First-principles data

intermetallic Co8Ru (space group I4/mmm) was studied in MACE-MPA-0 (machine-learned potential) (remark: without LO-TO splitting), where its highest-frequency Γ mode without LO–TO splitting equals 226 cm-1.

Within PET-MAD-S 1.6 (machine-learned potential), the barium gallium aluminum germanide Ba2Ga3Al4Ge (space group P-4m2) (remark: without LO-TO splitting) is found to have a highest-frequency Γ mode without LO–TO splitting of 282 cm-1.

ordered InTe0.5Se0.5 (space group P3m1) was studied in PET-OMat-S+D3(BJ) (machine-learned potential) (remark: without LO-TO splitting), where its highest-frequency Γ mode without LO–TO splitting equals 208 cm-1.

Within MACE-MPA-0 (machine-learned potential), the hafnium titanium silicide HfTiSi (space group P4/nmm) (remark: without LO-TO splitting) is found to have a highest-frequency Γ mode without LO–TO splitting of 335 cm-1.

Within GGA-PBEsol, the calcium cadmium zinc silicide CaCdZnSi2 (space group I-4m2) (remark: without LO-TO splitting) is found to have a highest-frequency Γ mode without LO–TO splitting of 457 cm-1.

Within PET-OMat-S (machine-learned potential), ordered Ge2.5Si1.5C3 (space group Cm) (remark: without LO-TO splitting) is found to have a highest-frequency Γ mode without LO–TO splitting of 896 cm-1.

Ca2CdSeO6 (space group Fm-3m) was studied in BEEF-vdW (remark: without LO-TO splitting), where its highest-frequency Γ mode without LO–TO splitting equals 747 cm-1.

ordered Hf0.5Ti0.5NbSi2 (space group Pmmm) was studied in MACE-MPA-0 (machine-learned potential) (remark: without LO-TO splitting), where its highest-frequency Γ mode without LO–TO splitting equals 372 cm-1.

Within PET-OMat-S (machine-learned potential), intermetallic Ni3AgIn5 (space group I-4m2) (remark: without LO-TO splitting) is found to have a highest-frequency Γ mode without LO–TO splitting of 196 cm-1.

intermetallic YAg3Al2 (space group Cmmm) was studied in PET-OMat-S (machine-learned potential) (remark: without LO-TO splitting), where its highest-frequency Γ mode without LO–TO splitting equals 381 cm-1.

intermetallic SrPt4Sn (space group F-43m) was studied in r²SCAN (remark: without LO-TO splitting), where its highest-frequency Γ mode without LO–TO splitting equals 211 cm-1.

HfZrO4 (space group I41/a) (+1% biaxial strain in the (001) plane) was studied in GGA-PBEsol (remark: without LO-TO splitting), where its highest-frequency Γ mode without LO–TO splitting equals 683 cm-1.

Within GGA-PBEsol, Ni3Zn3Ga2 (space group Pmmm) (remark: without LO-TO splitting) is found to have a highest-frequency Γ mode without LO–TO splitting of 252 cm-1.

Within GGA-PBEsol, intermetallic EuMgBi2 (space group I4/mmm) (remark: without LO-TO splitting) is found to have a highest-frequency Γ mode without LO–TO splitting of 238 cm-1.

C46H54Si2 (space group P-1) (at 2 gigapascals) was studied in PET-MAD-S 1.6+D3(BJ) (machine-learned potential) (remark: without LO-TO splitting), where its highest-frequency Γ mode without LO–TO splitting equals 3227 cm-1.

TlPbGeO3F (space group P-6m2) was studied in SevenNet-l3i5 (machine-learned potential) (remark: without LO-TO splitting), where its highest-frequency Γ mode without LO–TO splitting equals 777 cm-1.

Within r²SCAN, the iron chromium oxide Fe2Cr3O12 (space group P21/c) (remark: not the ground state; without LO-TO splitting) is found to have a highest-frequency Γ mode without LO–TO splitting of 1029 cm-1.

the calcium yttrium iron oxide CaYFe2O5 (space group P4/mmm) was studied in GGA-PBEsol (remark: without LO-TO splitting), where its highest-frequency Γ mode without LO–TO splitting equals 637 cm-1.

Within PET-OMat-S (machine-learned potential), BeHgCuTe3 (space group Imm2) (remark: without LO-TO splitting) is found to have a highest-frequency Γ mode without LO–TO splitting of 439 cm-1.

Within HSE, the calcium platinum zinc germanide CaPt2ZnGe (space group P4/nmm) (remark: without LO-TO splitting) is found to have a highest-frequency Γ mode without LO–TO splitting of 254 cm-1.

intermetallic Co5Pd3 (space group R3m) was studied in PET-OMat-S (machine-learned potential) (remark: without LO-TO splitting), where its highest-frequency Γ mode without LO–TO splitting equals 258 cm-1.

Within PET-OMAD-S+D3(BJ) (machine-learned potential), C4H8N2OS (space group P21/c) (at 4 gigapascals) (remark: without LO-TO splitting) is found to have a highest-frequency Γ mode without LO–TO splitting of 3322 cm-1.

Within CHGNet 0.3.0 (machine-learned potential), L10 NiFe (space group P4/mmm) (+2.25% uniaxial strain along [110], other dimensions held) (remark: without LO-TO splitting) is found to have a highest-frequency Γ mode without LO–TO splitting of 177 cm-1.

intermetallic Pd2CuGa (space group P4/mmm) ((001) biaxial strain, ε = +1.6%) was studied in GGA-PBEsol (remark: without LO-TO splitting), where its highest-frequency Γ mode without LO–TO splitting equals 226 cm-1.

CsK2Au3Sb2 (space group R-3m) was studied in GGA-PBEsol (remark: without LO-TO splitting), where its highest-frequency Γ mode without LO–TO splitting equals 191 cm-1.

Within SevenNet-0 (machine-learned potential), intermetallic RuFeCu4 (space group Pmmm) (remark: without LO-TO splitting) is found to have a highest-frequency Γ mode without LO–TO splitting of 243 cm-1.

Within SevenNet-0 (machine-learned potential), Hf6RhIn2 (space group P-62m) (remark: without LO-TO splitting) is found to have a highest-frequency Γ mode without LO–TO splitting of 138 cm-1.

the magnesium aluminum boride Mg3AlB8 (space group P6/mmm) was studied in PET-MAD-S 1.6 (machine-learned potential) (remark: without LO-TO splitting), where its highest-frequency Γ mode without LO–TO splitting equals 790 cm-1.

Within GGA-PBEsol, LiCdBN2 (space group I-4m2) (remark: without LO-TO splitting) is found to have a highest-frequency Γ mode without LO–TO splitting of 1681 cm-1.

Sr2PdLi (space group P4/mmm) was studied in GGA-PBEsol (remark: without LO-TO splitting), where its highest-frequency Γ mode without LO–TO splitting equals 240 cm-1.

carbon disulfide (space group P42/mnm) (at 4.5 gigapascals) was studied in HSE06+D3 (remark: without LO-TO splitting), where its highest-frequency Γ mode without LO–TO splitting equals 1553 cm-1. As measured, CS2 (Cmce) at ambient pressure has a highest zone-centre phonon of 1530 cm⁻¹ (ATR infrared).

Within r²SCAN, Ca2Zn2GeSn (space group P-6m2) (remark: without LO-TO splitting) is found to have a highest-frequency Γ mode without LO–TO splitting of 234 cm-1.